First-principles data

* NiPt2Rh [P4/mmm]: optPBE-vdW volume 14.4 Å³/atom
* Cd2Hg4STe5 [P3m1], +1% uniaxial strain along [1-100]: GGA-PBEsol volume 32.9 Å³/atom
* S1 Se3 Te2 Zr3 [P3m1]: rev-vdW-DF2 volume 26.7 Å³/atom
* Mn [R$\bar{3}$m], pressurized to 5 GPa: CHGNet 0.3.0 (machine-learned potential) volume 10.4 Å³/atom; vs experimental value: Mn (I-43m) at ambient pressure: volume 12.21 Å³/atom (298 K, diffraction)